Computed values

- Sn<sub>2</sub>TeS<sub>6</sub> in P-31m: MACE-MPA-0+D3(BJ) (machine-learned potential) heat of formation -0.4 eV/atom
- InGa<sub>2</sub>Se<sub>4</sub> in Pm: r2SCAN+D3(BJ) Se-site bond distance averaged over the first neighbor shell 2.678 angstrom
- HgSb<sub>2</sub> in P-3m1: DFT (PBEsol) calculated band gap 0.0 eV
- cubic perovskite strontium metasilicate: RPA@r2SCAN heat of formation -3.1 eV/atom; vs experiment: SrSiO3 (C2/c): formation enthalpy -371.2 kcal/mol (single crystal, 298 K)
- InAlWO6 in P-31c: r2SCAN meta-GGA a-axis length 4.992 angstrom, unit-cell parameter c 9.194 angstrom, theoretical density 7.058 g/cm3, mean NN distance 1.932 angstrom
- CsPuCO<sub>5</sub> in P6<sub>3</sub>/mmc: LDA+U volume 15 Å³ per atom
- BaV<sub>4</sub>O<sub>6</sub> in P4/mmm: MACE-MPA-0 (machine-learned potential) volume 13 Å³ per atom
- YHf<sub>2</sub>Al<sub>4</sub> in I4/mmm, (001) biaxial strain, ε = -1.6%: BEEF-vdW volume 20 Å³ per atom
- Cs2MnI6 in Fm-3m: MS1 volume 45 Å³ per atom
- SrAl2ZrO6 in R32: PBE0@PBE calculated band gap 6.1 eV
- CuPN2 in I-42d, +1.6% biaxial strain in the (100) plane: HSE06 hybrid DFT unit-cell parameter c 7.741 angstrom, theoretical density 5.228 g/cm3, mean NN distance 1.764 angstrom, shortest N–X distance (X in the first shell) 1.642 angstrom, distance from nitrogen to the furthest atom in its first coordination sphere 1.647 angstrom, lattice strain Δd/d<sub>0</sub> of the (100) planes -1.531 %; vs experiment: unstrained CuPN2 (I-42d): a = 4.503, c = 7.616 Å (powder X-ray diffraction)
- C<sub>6</sub>H<sub>11</sub>AuCl<sub>2</sub>S<sub>3</sub> in P2<sub>1</sub>2<sub>1</sub>2<sub>1</sub>, under uniaxial strain of +1% in the [001] direction: r2SCAN+D3(BJ) hole conductivity effective mass (directional harmonic mean) 4.899 m0, strain energy 0.067 meV per atom, uniaxial stress (+ tensile, − compressive) 0.173 GPa